{"compound": "Ca2Hf2SiCl5", "space_group": "Immm", "method": "PET-OMAD-S (machine-learned potential)", "shear modulus (Hill average) [GPa]": 18.83, "Young's modulus (Hill average) [GPa]": 49.35}
{"compound": "ScNiBi", "space_group": "F-43m", "system": "lattice fixed to that of ScNiSb", "method": "r2SCAN", "shear modulus (Hill average) [GPa]": 71.22, "Young's modulus (Hill average) [GPa]": 180.8, "elastic constant C11 [GPa]": 237.3, "elastic constant C12 [GPa]": 77.61, "elastic constant C44 [GPa]": 65.98}
{"compound": "PdCo2NiSi8", "space_group": "C2/m", "method": "MACE-MPA-0 (machine-learned potential)", "shear modulus (Hill average) [GPa]": 43.77, "Young's modulus (Hill average) [GPa]": 120.6, "Poisson's ratio (Hill average)": 0.378, "longitudinal speed of sound in a polycrystal [km/s]": 6.625, "transverse speed of sound in a polycrystal [km/s]": 2.935, "elastic Debye temperature [K]": 410.9}
{"compound": "Zr4WSi5", "space_group": "R-3m", "method": "PET-MAD-S 1.6 (machine-learned potential)", "shear modulus (Hill average) [GPa]": 36.05, "Young's modulus (Hill average) [GPa]": 99.07, "elastic constant C11 [GPa]": 191.0, "elastic constant C12 [GPa]": 97.29, "elastic constant C13 [GPa]": 113.8, "elastic constant C33 [GPa]": 151.6}
{"compound": "Ba2SrSO6", "space_group": "Fm-3m", "method": "PET-MAD-S 1.6 (machine-learned potential)", "shear modulus (Hill average) [GPa]": 69.96, "Young's modulus (Hill average) [GPa]": 176.8, "Poisson's ratio (Hill average)": 0.264, "longitudinal speed of sound in a polycrystal [km/s]": 6.037, "transverse speed of sound in a polycrystal [km/s]": 3.421, "elastic Debye temperature [K]": 474.2}
{"compound": "MgCo7O8", "space_group": "P3m1", "method": "SevenNet-0 (machine-learned potential)", "remark": "not the ground state", "shear modulus (Hill average) [GPa]": 24.30, "Young's modulus (Hill average) [GPa]": 67.54, "elastic constant C11 [GPa]": 139.4, "elastic constant C12 [GPa]": 92.20, "elastic constant C13 [GPa]": 80.57, "elastic constant C33 [GPa]": 134.4}
{"compound": "Ta2Mo3CN4", "space_group": "P3m1", "method": "PET-OMat-S (machine-learned potential)", "shear modulus (Hill average) [GPa]": 185.6, "Young's modulus (Hill average) [GPa]": 471.6, "elastic constant C11 [GPa]": 585.4, "elastic constant C12 [GPa]": 205.4, "elastic constant C13 [GPa]": 202.0, "elastic constant C33 [GPa]": 697.7}
{"compound": "Sr2SeSO6", "space_group": "Pm", "method": "MACE-MPA-0 (machine-learned potential)", "shear modulus (Hill average) [GPa]": 21.41, "Young's modulus (Hill average) [GPa]": 56.84, "Poisson's ratio (Hill average)": 0.327, "longitudinal speed of sound in a polycrystal [km/s]": 4.516, "transverse speed of sound in a polycrystal [km/s]": 2.288, "elastic Debye temperature [K]": 306.1}
{"compound": "CuO", "space_group": "P63mc", "measured": "CuO (C2/c): shear modulus = 47 GPa (polycrystal, measured elastic data extrapolated to full density), Young's modulus = 125 GPa (polycrystal, measured elastic data extrapolated to full density)", "method": "MACE-MPA-0 (machine-learned potential)", "remark": "doubtful: it relaxed to a cell whose proportions differ from the given one's by over 8%", "shear modulus (Hill average) [GPa]": 9.82, "Young's modulus (Hill average) [GPa]": 28.76, "elastic constant C11 [GPa]": 151.7, "elastic constant C12 [GPa]": 145.6, "elastic constant C13 [GPa]": 110.5, "elastic constant C33 [GPa]": 161.0}
{"compound": "Ge", "space_group": "Cmcm", "measured": "Ge (Fd-3m): Young's modulus = 141 GPa (single crystal), Poisson's ratio = 0.207 (isotropic average of measured elastic constants), longitudinal speed of sound = 5400 m/s; Ge (cubic, Fd-3m): transverse speed of sound = 3.207 km/s (0 K); Ge (diamond cubic, Fd-3m): shear modulus = 52 GPa (300 K, square root of c44(c11-c12)/2 from single-crystal constants); Ge (diamond, Fd-3m): Knoop hardness = 780 kgf/mm², or 7.65 GPa (300 K)", "method": "GFN1-xTB (tight binding)", "shear modulus (Hill average) [GPa]": 25.72, "Young's modulus (Hill average) [GPa]": 67.67, "Poisson's ratio (Hill average)": 0.315, "Vickers hardness (empirical estimate) [GPa]": 3.884, "longitudinal speed of sound in a polycrystal [km/s]": 4.533, "transverse speed of sound in a polycrystal [km/s]": 2.354}
{"compound": "KBiRu2O6", "space_group": "P4/mmm", "method": "MACE-MPA-0 (machine-learned potential)", "shear modulus (Hill average) [GPa]": 56.96, "Young's modulus (Hill average) [GPa]": 152.8, "elastic constant C11 [GPa]": 210.1, "elastic constant C12 [GPa]": 102.8, "elastic constant C13 [GPa]": 141.1, "elastic constant C33 [GPa]": 301.5}
{"compound": "CaSrZr2O6", "space_group": "Pmm2", "method": "MACE-MPA-0 (machine-learned potential)", "shear modulus (Hill average) [GPa]": 45.10, "Young's modulus (Hill average) [GPa]": 120.2, "Poisson's ratio (Hill average)": 0.333, "longitudinal speed of sound in a polycrystal [km/s]": 6.307, "transverse speed of sound in a polycrystal [km/s]": 3.156, "elastic Debye temperature [K]": 428.4}